## WHfK2O6 (Fm-3m, no. 225)
DFT-PBEsol results
volume: 12.9 Å³/atom

## VRh3 (Pm-3m), +1.2% uniaxial strain along [001]
DFT (LDA) results
volume: 13.1 Å³/atom
experiment: unstrained VRh3 (Pm-3m): volume = 13.66 Å³/atom (diffraction)

## Co2FePd5 (I4/mmm)
DFT-HSE06 results
net moment: 1.20 μB/atom

## Sc3Y2N5 (R3m, no. 160)
optPBE-vdW results
remark: doubtful
hole mass (harmonic mean over directions): 1.821 m_e

## Al2In3AsN2P2 (Cm, no. 8)
optB86b-vdW results
remark: doubtful: it includes the strain energy of another functional's geometry
energy of formation: -0.30 eV/atom

## InKCl2 (R-3m, no. 166)
PET-OMat-S (machine-learned potential) results
volume: 42.7 Å³/atom

## TaBi2NaO6 (R3, no. 146)
DFT-PBEsol results
energy of formation: -1.94 eV/atom

## Sn2Ir (I4/mcm, no. 140)
DFT-PBEsol results
density of states within about 0.2 eV of the Fermi level: 0.367 states/eV per atom
Drude plasma energy (mean over directions): 5.200 eV
Drude plasma energy (in the basal plane): 5.646 eV
Drude plasma energy (along c): 4.168 eV
resistivity times mean free path, ρλ (mean over directions): 14.67 10⁻¹⁶ Ω m²
resistivity times mean free path, ρλ (in the basal plane): 12.85 10⁻¹⁶ Ω m²

## AlGa2P2Sb (Cm, no. 8)
DFT-r2SCAN results
calculated smallest direct gap: 1.167 eV

## BaGa2S2Se2 (Cccm)
DFT (LDA) results
mean electron mass: 0.43 m_e

## AlVO4 (aluminium orthovanadate) (Cmcm, no. 63)
PET-OMAD-S (machine-learned potential) results
shear modulus (Hill average): 86.82 GPa
Young's modulus (Hill average): 206.3 GPa
highest zone-centre vibration of the computed cell: 970.6 cm⁻¹
Poisson's ratio (Hill average): 0.188
longitudinal speed of sound in a polycrystal: 7.878 km/s
transverse speed of sound in a polycrystal: 4.881 km/s

## NaLiS2 (P-6m2)
DFT-r2SCAN results
remark: doubtful
energy of formation: -0.95 eV/atom

## ZnCuRhHf (I-4m2, no. 119)
DFT-HSE06 results
volume: 15.0 Å³/atom

## Ba3SiO (Imma), at 1.5 GPa
BEEF-vdW results
volume: 30.2 Å³/atom

## ordered MgS0.2Se0.8 (I4/mmm, no. 139), (001)-plane biaxial strain: -1.5%
CAM-B3LYP results
remark: doubtful: the k-mesh, or the interpolation on it, may be too coarse
calculated smallest direct gap: 6.650 eV

## Sc2NbZn (P4/mmm), -3.6% biaxial strain in the (100) plane, other dimensions held
DFT-r2SCAN results
lowest optical phonon at the zone centre (negative if imaginary): 133.0 cm⁻¹

## La4S2TeSeH4 (C2/m, no. 12), (001)-plane biaxial strain: +1.6%
DFT-PBEsol results
volume: 19.3 Å³/atom

## ZrSi2-type hafnium disilicide, external pressure of 8 GPa
MACE-MPA-0 (machine-learned potential) results
volume: 15.4 Å³/atom
experiment: HfSi2 (Cmcm) at ambient pressure: volume = 16.23 Å³/atom (diffraction)

## ReMo2SSe5 (Cm, no. 8), (001)-plane biaxial strain: -2.4%
r2SCAN+D3(BJ) results
longest distance from S to its first shell of neighbours: 2.380 Å
strain normal to the (001) plane: 1.787 %

## In2GeSb2Te7 (P-3m1, no. 164)
r2SCAN+rVV10 results
energy of formation: -0.21 eV/atom

## In4Pt3 (Cmmm, no. 65)
PET-OMAD-S (machine-learned potential) results
bulk modulus: 121 GPa

## GaAl5P6 (P-4m2), at 1 GPa
r2SCAN-L results
calculated smallest direct gap: 1.819 eV

## Hf3S3Se2Te (P3m1, no. 156)
r2SCAN+D3(BJ) results
density of states within about 0.2 eV of the Fermi level: 0.157 states/eV per atom

## SnHgLi2SSe3 (Cm, no. 8)
v2-sregTM results
mean electron mass: 0.17 m_e

## Ru2MoSi (P4/mmm, no. 123)
DFT-r2SCAN results
bulk modulus: 295 GPa

## AlPt2 (Cmc21, no. 36)
DFT-r2SCAN results
lowest optical phonon at the zone centre (negative if imaginary): 40.39 cm⁻¹

## BiLaNa2Te3S (Pm, no. 6)
DFT-HSE06 results
remark: doubtful: it includes the strain energy of another functional's geometry
energy of formation: -1.18 eV/atom

## Pd5PtCu2 (I4/mmm)
PET-OMat-S (machine-learned potential) results
volume: 14.5 Å³/atom

## AgZn5 (P4/mmm, no. 123), in the Au5Ag lattice
optB88-vdW results
calculated band gap: 0.00 eV

## Ru2ScSrGe2 (P4mm, no. 99)
DFT-PBEsol results
bulk modulus: 65 GPa

## AuAl3As2Se2 (P-4m2)
DFT-PBEsol results
calculated smallest direct gap: 0.445 eV

## GaNb (Cmcm, no. 63), (010)-plane biaxial strain: -0.5%
DFT-r2SCAN results
mean Fermi velocity: 4.594 10⁵ m/s
energy relative to the unstrained cell: 0.883 meV/atom
mean in-plane stress, positive in tension: -1.696 GPa